DFT results

Crystal & Space group & Case & Theory & Remark & Calculated bandgap [eV] & experiment \\
\hline
NiCuAl₂ & #123 & +1.2% (001) biaxial strain & r2SCAN meta-GGA & - & 0.0 & - \\
RuCo₂Cu & #12 & uniaxial [010] strain of +3.6%, laterally clamped & DFT (PBEsol) & not the ground state & 0.0 & - \\
SnBiSbTe₄ & #160 & - & DFT (PBEsol) & doubtful: the gap is so narrow that the bands may be crossed or inverted & 0.0 & - \\
PtCuAl₄ & #123 & - & TPSS & - & 0.0 & - \\
K₂TaNbO₆ & #38 & - & PBE0@PBE & - & 4.5 & KTa0.5Nb0.5O3 (alloy): band gap 3.6 eV \\
RuRh & #166 & -2.25% (112̄0) biaxial strain & revTPSS & - & 0.0 & - \\
SrPdGa3 & Cmcm & +3% uniaxial strain along [100], other dimensions held & WC & - & 0.0 & - \\
ZnTiCl₆ & #148 & - & DFT (PBE) & - & 1.8 & - \\
Zn₄S₃Se & #156 & +0.5% (0001) biaxial strain & HSE06@PBE & - & 2.7 & - \\
MoP & P63/mmc & started as P63/mmc & WC & - & 0.0 & MoP (P-6m2): band gap 0 eV (a metal, no gap) \\
CoZn₅O₆ & #156 & - & DFT (PBEsol) & - & 0.0 & - \\
LaNbO₄ & #115 & - & DFT (PBEsol) & - & 1.4 & LaNbO4 (monoclinic fergusonite, C2/c): band gap 4.35 eV (powder, UV-vis diffuse reflectance) \\
GaSBr & Pmmn & on the lattice of CrSBr & DFT (PBE) & - & 1.1 & - \\
BAsO4 & I-4 & on the lattice of BPO4 & WC & - & 4.5 & - \\
CoCuAl₂ & #123 & under 5 GPa pressure & LAK & - & 0.0 & - \\
GaF₃ & #167 & same cell size and shape as AlF₃ & PBE0 & - & 8.2 & unstrained GaF3 (R-3c): band gap 9.8 eV \\
ScInAl2N4 & Pm & +1.5% biaxial strain in the (100) plane, other dimensions held & GW (G₀W₀@PBE) & - & 3.0 & - \\
WSSe & - & sheet, +3.2% biaxial strain in its plane & HSE06@PBE & - & 1.5 & - \\
Al₃BSb₂As₂ & #25 & - & PBE+D3 & - & 0.0 & - \\
Ga₃AsP₂O₁₂ & #5 & -0.8% (001) biaxial strain & HSE06@PBE & - & 5.8 & - \\
ZrPtSe₂Te₂ & - & sheet & HSE06@PBE & - & 0.6 & - \\
LiB & #194 & - & r2SCAN+rVV10 & - & 0.0 & - \\
marcasite-type FeSe2 & Pnnm & +2% biaxial strain in the (010) plane, other dimensions held & GW (G₀W₀@PBE) & - & 0.5 & unstrained FeSe2 (Pnnm): band gap 0.9 eV \\
MgZnSn₂O₆ & #146 & (0001) plane strained biaxially by +3.6%, remaining dimensions unchanged & HSE06@PBE & - & 3.2 & - \\
Co3S4 & Fd-3m & +1.6% uniaxial strain along [001] & DFT-LDA & - & 0.0 & - \\
Mg₄TiSnO₈ & #216 & - & DFT (PBEsol) & - & 3.0 & - \\
ZrSi₂O₆ & #21 & under 2 GPa pressure & DFT (PBEsol) & - & 5.1 & - \\
Si3Ge3N8 & C2 & - & HSE06@PBE & - & 4.5 & - \\
Sr2HfGeO6 & Fm-3m & on the lattice of Sr2HfSnO6 & HSE06 hybrid DFT & - & 4.6 & - \\
MgZn & #221 & same cell size and shape as AgZn & DFT-LDA & - & 0.0 & unstrained MgZn (oP4 (AuCd type), Pmma): band gap 0 eV (a metal, no gap) \\
ZrSSe & P21/m & - & HSE06@PBE & - & 1.2 & ZrSSe (P-3m1): band gap 1.46 eV (single crystal, n-type, approximate) \\
Pt₃Pd₂Ni₃Si₄ & #6 & +1.5% strain applied along the [001] axis & r2SCAN meta-GGA & - & 0.0 & - \\